1. Al4Fe3Mn2 (P-3m1, #164), at p = 12 GPa: r2SCAN unit cell dimension a 4.071 angstrom, c lattice constant 7.500 angstrom, D_calc 5.945 g cm⁻³, average distance from each atom to its closest neighbor 2.450 angstrom
2. Mn2FePtNi2 (P3m1): r2SCAN unit cell dimension a 4.152 angstrom, c lattice constant 5.171 angstrom, D_calc 10.28 g cm⁻³, average distance from each atom to its closest neighbor 2.498 angstrom
3. 1T-titanium(IV) selenide, uniaxial strain ε = -0.75% along [1-100]: r2SCAN+D3(BJ) unit cell dimension a 3.519 angstrom, c lattice constant 6.040 angstrom, D_calc 5.252 g cm⁻³, average distance from each atom to its closest neighbor 2.540 angstrom, minimum first-shell coordination distance d_min of Se 2.540 angstrom, distance from selenium to the furthest atom in its first coordination sphere 2.546 angstrom; vs experimental value: unstrained TiSe2 (CdI2 type, P-3m1): a = 3.54 Å; unstrained TiSe2 (hexagonal, P-3m1): density = 5.26 g/cm³
4. CoFe6Mn3Ni6 (I4mm, #107), uniaxial strain ε = +3% along [001]: PBEsol unit cell dimension a 4.834 angstrom, c lattice constant 15.18 angstrom, D_calc 8.527 g cm⁻³, average distance from each atom to its closest neighbor 2.415 angstrom, minimum first-shell coordination distance d_min of Mn 2.417 angstrom, distance from manganese to the furthest atom in its first coordination sphere 2.646 angstrom
5. C3HClTe3 (P21/c), at 2 GPa: r2SCAN+D3(BJ) unit cell dimension a 4.098 angstrom, unit-cell parameter b 11.13 angstrom, c lattice constant 14.49 angstrom, D_calc 4.587 g cm⁻³, average distance from each atom to its closest neighbor 1.677 angstrom, minimum first-shell coordination distance d_min of H 1.082 angstrom
6. NiAs-type nickel monosulfide, (0001) in-plane biaxial strain of -2.25%: r2SCAN unit cell dimension a 3.336 angstrom, c lattice constant 5.334 angstrom, D_calc 5.862 g cm⁻³, average distance from each atom to its closest neighbor 2.343 angstrom, minimum first-shell coordination distance d_min of Ni 2.343 angstrom, distance from nickel to the furthest atom in its first coordination sphere 2.667 angstrom; vs experimental value: unstrained NiS (NiAs type, P63/mmc): density = 5.5 g/cm³; unstrained NiS (hexagonal, P63/mmc): a = 9.616 Å
7. Ga3Ge2O14Sr3Ta (P321, #150), (0001) in-plane biaxial strain of +2%: HSE06 unit cell dimension a 8.586 angstrom, c lattice constant 5.044 angstrom, D_calc 5.272 g cm⁻³, average distance from each atom to its closest neighbor 1.895 angstrom, minimum first-shell coordination distance d_min of Ge 1.711 angstrom, distance from germanium to the furthest atom in its first coordination sphere 1.771 angstrom
8. CdCl6RbSb (P312, #149): HSE06 unit cell dimension a 6.934 angstrom, c lattice constant 7.265 angstrom, D_calc 2.922 g cm⁻³, average distance from each atom to its closest neighbor 2.731 angstrom, minimum first-shell coordination distance d_min of Cl 2.653 angstrom, distance from chlorine to the furthest atom in its first coordination sphere 2.661 angstrom
9. C2H8FN4O4P (Cc, #9): r2SCAN+D3(BJ) unit cell dimension a 6.608 angstrom, c lattice constant 16.06 angstrom, D_calc 1.848 g cm⁻³, average distance from each atom to its closest neighbor 1.152 angstrom, ∠(a, c) of the conventional cell 98.30 degrees, minimum first-shell coordination distance d_min of H 1.011 angstrom; vs experimental value: a = 6.657, b = 6.995, c = 16.288 Å (single crystal, 119.8 K, single-crystal X-ray diffraction, on the paper's own axes)
10. As3Ga6P2Sb (Cm, #8), uniaxial strain ε = +3% along [001]: r2SCAN unit cell dimension a 6.967 angstrom, unit-cell parameter b 11.94 angstrom, c lattice constant 7.217 angstrom, D_calc 4.879 g cm⁻³, average distance from each atom to its closest neighbor 2.438 angstrom, minimum first-shell coordination distance d_min of As 2.380 angstrom
11. MnPt4CoNi3 (Imm2), +1% biaxial strain in the (001) plane: PBEsol unit cell dimension a 3.700 angstrom, unit-cell parameter b 8.052 angstrom, c lattice constant 7.875 angstrom, D_calc 15.15 g cm⁻³, average distance from each atom to its closest neighbor 2.561 angstrom, minimum first-shell coordination distance d_min of Ni 2.456 angstrom
12. Co4Fe3Ni5 (Pmm2, #25): PBEsol unit cell dimension a 3.486 angstrom, unit-cell parameter b 3.486 angstrom, c lattice constant 10.44 angstrom, D_calc 9.123 g cm⁻³, average distance from each atom to its closest neighbor 2.451 angstrom
13. Br5ClCrCs2 (I4mm, #107), (001) in-plane biaxial strain of -2.4%: r2SCAN unit cell dimension a 7.053 angstrom, c lattice constant 11.74 angstrom, D_calc 4.280 g cm⁻³, average distance from each atom to its closest neighbor 2.698 angstrom, minimum first-shell coordination distance d_min of Cr 2.345 angstrom, distance from chromium to the furthest atom in its first coordination sphere 2.524 angstrom
14. C5H3IN2O2 (P1, #1), at p = 4 GPa: HSE06+D3 unit cell dimension a 3.756 angstrom, unit-cell parameter b 6.002 angstrom, c lattice constant 6.635 angstrom, D_calc 2.955 g cm⁻³, average distance from each atom to its closest neighbor 1.251 angstrom, average distance from the I site to its first coordination shell 2.060 angstrom
15. GeNiTi (P-62m, #189), at p = 5 GPa: r2SCAN unit cell dimension a 6.151 angstrom, c lattice constant 3.666 angstrom, D_calc 7.432 g cm⁻³, average distance from each atom to its closest neighbor 2.438 angstrom, minimum first-shell coordination distance d_min of Ni 2.355 angstrom, distance from nickel to the furthest atom in its first coordination sphere 2.915 angstrom; vs experimental value: GeNiTi (NiTiSi type, Pnma) at ambient pressure: density = 7.11 g/cm³ (293 K, X-ray density, X-ray diffraction)
16. Mg2Se5TeZn4 (Cm, #8), (100) in-plane biaxial strain of +1%: HSE06 unit cell dimension a 21.41 angstrom, unit-cell parameter b 4.186 angstrom, c lattice constant 7.239 angstrom, D_calc 4.524 g cm⁻³, average distance from each atom to its closest neighbor 2.515 angstrom, minimum first-shell coordination distance d_min of Mg 2.553 angstrom
17. MoN (P63/mmc): r2SCAN unit cell dimension a 2.846 angstrom, c lattice constant 11.39 angstrom, D_calc 9.141 g cm⁻³, average distance from each atom to its closest neighbor 2.156 angstrom, minimum first-shell coordination distance d_min of N 2.138 angstrom, distance from nitrogen to the furthest atom in its first coordination sphere 2.211 angstrom; vs experimental value: MoN (hexagonal): density = 9.18 g/cm³ (theoretical density)
18. neptunium(III) fluoride (P63/mmc, #194): PBEsol unit cell dimension a 4.083 angstrom, c lattice constant 7.186 angstrom, D_calc 9.414 g cm⁻³, average distance from each atom to its closest neighbor 2.365 angstrom; vs experimental value: c = 7.288 Å (LaF3 type (tysonite)); NpF3 (P-3c1): density = 9.12 g/cm³ (given as specific gravity)
19. C2NiSc (P4/nmm, #129): r2SCAN unit cell dimension a 3.347 angstrom, c lattice constant 7.254 angstrom, D_calc 5.217 g cm⁻³, average distance from each atom to its closest neighbor 1.750 angstrom
20. MgSSeZn (P2/m, #10), at p = 9 GPa: r2SCAN unit cell dimension a 6.256 angstrom, unit-cell parameter b 3.607 angstrom, c lattice constant 6.263 angstrom, D_calc 5.005 g cm⁻³, average distance from each atom to its closest neighbor 2.531 angstrom
21. YWN3 (C2/c): HSE06 unit cell dimension a 11.04 angstrom, unit-cell parameter b 9.531 angstrom, c lattice constant 6.246 angstrom, D_calc 6.856 g cm⁻³, average distance from each atom to its closest neighbor 1.916 angstrom, ∠(a, c) of the conventional cell 111.9 degrees
22. AlBaCoZn (R3m, #160): r2SCAN unit cell dimension a 4.284 angstrom, c lattice constant 17.20 angstrom, D_calc 5.258 g cm⁻³, average distance from each atom to its closest neighbor 2.645 angstrom, minimum first-shell coordination distance d_min of Al 2.474 angstrom, distance from aluminum to the furthest atom in its first coordination sphere 2.527 angstrom
23. TiP2O6F2 (P-3): HSE06+D3 unit cell dimension a 5.126 angstrom, c lattice constant 6.315 angstrom, D_calc 2.817 g cm⁻³, average distance from each atom to its closest neighbor 1.548 angstrom, minimum first-shell coordination distance d_min of O 1.503 angstrom, distance from oxygen to the furthest atom in its first coordination sphere 1.503 angstrom
24. Pt2Mo-type Ni2V: r2SCAN unit cell dimension a 2.503 angstrom, unit-cell parameter b 3.531 angstrom, c lattice constant 7.537 angstrom, D_calc 8.394 g cm⁻³, average distance from each atom to its closest neighbor 2.494 angstrom, minimum first-shell coordination distance d_min of Ni 2.491 angstrom; vs experimental value: a = 2.559, b = 3.549, c = 7.641 Å (diffraction, on the paper's own axes)
25. FeMn8RuTi10 (I4/mmm, #139): PBEsol unit cell dimension a 4.178 angstrom, c lattice constant 29.54 angstrom, D_calc 6.923 g cm⁻³, average distance from each atom to its closest neighbor 2.551 angstrom
26. AsCaPRb2Sr (Pm, #6), uniaxial strain ε = -1.5% along [100]: HSE06 unit cell dimension a 7.771 angstrom, unit-cell parameter b 5.288 angstrom, c lattice constant 10.57 angstrom, D_calc 3.092 g cm⁻³, average distance from each atom to its closest neighbor 3.115 angstrom, minimum first-shell coordination distance d_min of As 3.036 angstrom
27. PtS8Sn2V (P2/m, #10), uniaxial strain ε = -3.6% along [100]: rev-vdW-DF2 unit cell dimension a 6.002 angstrom, unit-cell parameter b 3.587 angstrom, c lattice constant 11.32 angstrom, D_calc 5.044 g cm⁻³, average distance from each atom to its closest neighbor 2.468 angstrom, minimum first-shell coordination distance d_min of Sn 2.531 angstrom
28. C5H7N11O6 (P-1, #2), at p = 1 GPa: r2SCAN+D3(BJ) unit cell dimension a 6.572 angstrom, unit-cell parameter b 7.072 angstrom, c lattice constant 11.79 angstrom, D_calc 1.969 g cm⁻³, average distance from each atom to its closest neighbor 1.173 angstrom, minimum first-shell coordination distance d_min of O 1.220 angstrom; vs experimental value: C5H7N11O6 (P-1): a = 6.843, b = 7.191, c = 12.012 Å (single crystal, 150 K, single-crystal X-ray diffraction, on the paper's own axes)
29. tin niobate (C2/c, #15): r2SCAN unit cell dimension a 17.18 angstrom, unit-cell parameter b 4.889 angstrom, c lattice constant 5.586 angstrom, D_calc 5.673 g cm⁻³, average distance from each atom to its closest neighbor 1.911 angstrom, ∠(a, c) of the conventional cell 91.40 degrees; vs experimental value: SnNb2O6 (C2/c): a = 17.12 Å (film, 20 nm, X-ray diffraction, on the paper's own axes)
30. tetragonal Mo5Si3 (I4/mcm): r2SCAN unit cell dimension a 9.650 angstrom, c lattice constant 4.896 angstrom, D_calc 8.217 g cm⁻³, average distance from each atom to its closest neighbor 2.508 angstrom, minimum first-shell coordination distance d_min of Mo 2.448 angstrom, distance from molybdenum to the furthest atom in its first coordination sphere 3.231 angstrom; vs experimental value: a = 9.62, c = 4.9 Å (W5Si3 type), density = 8.1 g/cm³ (tetragonal)
31. HfTi5Sn4 (P4/m), +0.75% biaxial strain in the (001) plane: r2SCAN unit cell dimension a 7.453 angstrom, c lattice constant 3.584 angstrom, D_calc 7.444 g cm⁻³, average distance from each atom to its closest neighbor 2.781 angstrom, minimum first-shell coordination distance d_min of Sn 2.754 angstrom, distance from tin to the furthest atom in its first coordination sphere 2.937 angstrom
32. HfSSe2TaTe (C2/m, #12), (010) in-plane biaxial strain of +0.8%: r2SCAN+D3(BJ) unit cell dimension a 12.67 angstrom, unit-cell parameter b 7.205 angstrom, c lattice constant 8.981 angstrom, D_calc 7.529 g cm⁻³, average distance from each atom to its closest neighbor 2.600 angstrom, minimum first-shell coordination distance d_min of Te 2.802 angstrom